Task: estimate the TPSS result for In₄AlP₄As [Cm].
Answer: calculated minimum vertical band gap 0.722 eV

Task: estimate the PBE+D3(BJ) result for LiSe₂O₂Cl [Imm2] (remark: without LO-TO splitting).
Answer: top zone-centre optical mode 841 cm⁻¹

Task: estimate the SevenNet-0 (machine-learned potential) result for Sc₂Al₃BN₆ [Cm].
Answer: average volume per atom 11 Å3/atom

Task: estimate the SevenNet-0 (machine-learned potential) result for TiNbC [P3m1] (remark: without LO-TO splitting).
Answer: top zone-centre optical mode 558 cm⁻¹

Task: estimate the DFT-r2SCAN result for MnZn₂SiO₅ [P4/nmm].
Answer: max. atomic spin moment ms 4.500 μ_B

Q: What does LAK give for CaPbPBr [Pmm2]?
A: The average volume per atom is 39 Å3/atom.

Task: estimate the DFT (LDA) result for β-germanium nitride [P6₃/m] (started as P63).
Answer: energy relative to the P31c phase 0.81 meV/atom

Task: estimate the DFT-PBE result for InBAlN3 [Cm].
Answer: ρ 4.930 g/cc, mean NN distance 1.722 Å, lattice parameter a 12.52 Å, b lattice parameter 3.025 Å, unit-cell edge length c 7.151 Å and lattice parameter β (conventional cell) 104.5 degrees

Q: What does DFT-PBEsol give for ScInSe3 [I-4m2] (+3% biaxial strain in the (001) plane, other dimensions held)?
A: The E_strained − E_unstrained is 16.45 meV/atom and the mean in-plane normal stress in the tension-positive convention is 3.304 GPa.

Q: What does MACE-MPA-0 (machine-learned potential) give for ordered Mg₀.₂Cd₀.₈O [R3̄m]?
A: The bulk modulus B0 is 126 GPa.

Q: What does DFT-PBE give for Tl₃ClBr₂ [P6̄m2] (-1.2% biaxial strain in the (0001) plane)?
A: The conduction-band effective mass is 0.29 m_0.

Task: estimate the DFT-PBEsol result for Al₆N₅As [Pm].
Answer: calculated VBM–CBM gap 0.0 eV

Q: What does DFT-PBEsol give for a 2D sheet of Ba₃ICl₅ (on the lattice of Pb3ICl5)?
A: The conduction-band effective mass is 0.81 m_0.

Q: What does non-SCC DFTB (tight binding) give for α-quartz SiO2 [P3221]?
A: The lowest zone-center optical phonon frequency (negative if imaginary) is 110.4 cm⁻¹.

Q: What does DFT-HSE06 give for MnSbS₂Br [C2/m] (spins ferromagnetic)?
A: The calculated VBM–CBM gap is 1.9 eV.

Task: estimate the DFT-PBEsol result for V₄MoN₅ [R3̄m] (remark: doubtful).
Answer: DOS within ~0.2 eV of EF 0.829 states/eV per atom

Task: estimate the DFT-r2SCAN result for CuPt-type GaAs₀.₅Sb₀.₅ (+1.5% uniaxial strain along [0001]).
Answer: DOS within ~0.2 eV of EF 0.011 states/eV per atom, E_strained − E_unstrained 1.960 meV/atom and uniaxial stress σ (positive in tension) 1.743 GPa

Task: estimate the DFT-PBEsol result for a sheet of MnOBr.
Answer: magnetic moment 1.3 μB per atom

Task: estimate the PET-OMat-S (machine-learned potential) result for TiNb₃C₂N₂ [R3m] (+1.5% uniaxial strain along [11-20]).
Answer: E_strained − E_unstrained 2.707 meV/atom and uniaxial stress σ (positive in tension) 5.253 GPa

Task: estimate the DFT-PBE result for MgAs₂O₆ [Cmmm] (remark: doubtful: it includes the strain energy of another functional's geometry).
Answer: total energy with respect to the P42/mnm-ordered phase 26.46 meV/atom

Q: What does DFT-PBEsol give for MnFeNi₂ [Pmmm] (+0.8% biaxial strain in the (001) plane) (remark: not the ground state)?
A: The magnetic moment is 1.2 μB per atom.

Task: estimate the DFT-PBE result for PtNi₃GeSi₃ [Pm] (-1% biaxial strain in the (010) plane).
Answer: maximum first-shell Pt–neighbour separation r_max 2.817 Å and out-of-plane strain ε⊥ for the (010) orientation 1.238 %

Q: What does DFT (LDA) give for Sn₅SiGe₆ [P3m1] (-2% biaxial strain in the (11-20) plane)?
A: The average volume per atom is 25 Å3/atom.

In experiments on W0.5Mo0.5Se2 (alloy, P63/mmc), the smallest direct gap is 1.56 eV (optical absorption at room temperature).
Task: estimate the DFT-HSE06 result for ordered W₀.₅Mo₀.₅Se₂ [P6̄m2].
Answer: calculated minimum vertical band gap 1.825 eV

Task: estimate the DFT (LDA) result for D019 YAl3 [P63/mmc] (-1.2% biaxial strain in the (0001) plane).
Answer: average volume per atom 18 Å3/atom

Q: What does PW91 give for a 2D sheet of GaS (gallium(II) sulfide) (+1.6% uniaxial strain along a shortest lattice vector, other dimensions held)?
A: The E_strained − E_unstrained is 1.570 meV/atom and the uniaxial membrane stress (negative in compression) is 1.187 N/m.

Q: What does PET-OMAD-S (machine-learned potential) give for Cd2HgS3 [P3m1]?
A: The average volume per atom is 25 Å3/atom.

Q: What does DFT-PBE give for MnFeGa₂F₁₀ [C2/m] (+3% biaxial strain in the (001) plane, other dimensions held)?
A: The max. atomic spin moment ms is 4.111 μ_B and the mean in-plane normal stress in the tension-positive convention is 5.361 GPa.

Task: estimate the PET-OMat-S (machine-learned potential) result for CdZnO2 [P3m1].
Answer: lowest zone-center optical phonon frequency (negative if imaginary) 69.59 cm⁻¹

Task: estimate the PBE0@PBE result for a sheet of Hf3S4Se2 (-0.5% uniaxial strain in its plane, at right angles to a shortest lattice vector).
Answer: electron affinity χ 4.4 eV

Task: estimate the SCAN result for Na₂AuAlCl₆ [P4/mmm] (remark: doubtful).
Answer: DOS within ~0.2 eV of EF 0.058 states/eV per atom

Q: What does PET-OMat-S (machine-learned potential) give for VBGe₂ [R3m]?
A: The average volume per atom is 14 Å3/atom.